Simulation summary

trigonal Ba$_2$SrHfTi$_2$O$_9$ (space group #156), neutral Sr self-interstitial (Sr$_{i}$), 30-atom supercell, elemental reference states
functional: MACE-MPA-0 (machine-learned potential)
E$_{form}$: 4.6 eV

L10 NiFe (space group #123), (110) face, 10.5 Å thin film
functional: rVV10
N(E) within ~0.2 eV of E$_F$: 0.916 states/eV per atom
spin polarization P close to the Fermi level: -47.59 %
maximum atom-resolved spin moment: 2.873 μ_B

hexagonal Pt$_6$Ge$_2$Si (space group #174)
functional: GGA-PBE
remark: doubtful: it includes the strain energy of another functional's geometry
ΔH$_f$: -0.4 eV/atom

orthorhombic Mg$_2$SnSe$_3$ (space group #71), Bi atom occupying a Sn lattice site (Bi$_{Sn}$), 1 out of 5
functional: HSE
remark: doubtful
total magnetic moment per cell: 0.000 μ_B
maximum atom-resolved spin moment: 0.000 μ_B

MoSi2-type Hf$_2$Cu (space group #139), (001) face, 11.0 Å thin film
functional: GGA-PBEsol
work function Φ: 4.1 eV

MgGeO3 (space group C2/m)
functional: HSE
theoretical E$_{gap}$: 4.5 eV
experimental value: MgGeO3 (Pbca): optical gap = 5.68 eV (polycrystal, 295 K, diffuse reflectance)

trigonal PtPBr (space group #156), neutral vacant P site (Va$_{P}$), supercell of 27 atoms
functional: r2SCAN+D3(BJ)
N(E) within ~0.4 eV of E$_F$: 0.335 states/eV per atom

rhombohedral YSc$_2$InN$_4$ (space group #160)
functional: PET-OMAD-S+D3(BJ) (machine-learned potential)
V/N: 12 A^3/atom

In3Sb3Se4S2Te3, sheet
functional: GGA-PBEsol
ΔH$_f$: -0.3 eV/atom

trigonal NbMo$_2$S$_3$Se$_3$ (space group #156), neutral Mo-on-Nb antisite (Mo$_{Nb}$), 36-atom supercell, elemental reference states
functional: SCAN
remark: doubtful: it includes the strain energy of another functional's geometry
E$_{form}$: 0.4 eV

orthorhombic TiMo (space group #65)
functional: GGA-PBEsol
N(E) within ~0.2 eV of E$_F$: 1.213 states/eV per atom
mean Fermi velocity ⟨v$_F$⟩: 4.398 10⁵ m/s

cubic Ta$_6$GaGe (space group #200)
functional: PBEsol+SOC
theoretical E$_{gap}$: 0.0 eV

Na3Cl2Br (space group P-6m2), neutral Cu interstitial, 24-atom cell
functional: GGA-PBE
maximum host-atom displacement: 0.246 Å

vaesite (nickel disulfide)
functional: GGA-PBEsol
unit cell dimension a: 5.521 Å
calculated density: 4.848 g cm⁻³
average nearest-neighbor distance ⟨d$_{NN}$⟩: 2.164 Å
shortest interatomic distance: 2.086 Å
experimental value: a = 5.68 Å (cubic), density = 4.45 g/cm³ (pycnometry)

rhombohedral Ba$_2$PCl (space group #166), (11$\bar{2}$0) face, 11.4 Å thin film
functional: GGA-PBEsol
ionization potential: 3.0 eV

tetragonal NaAlSi (space group #129), neutral vacant Na site (Va$_{Na}$), 24-atom supercell, elemental reference states
functional: SevenNet-0 (machine-learned potential)
E$_{form}$: 0.8 eV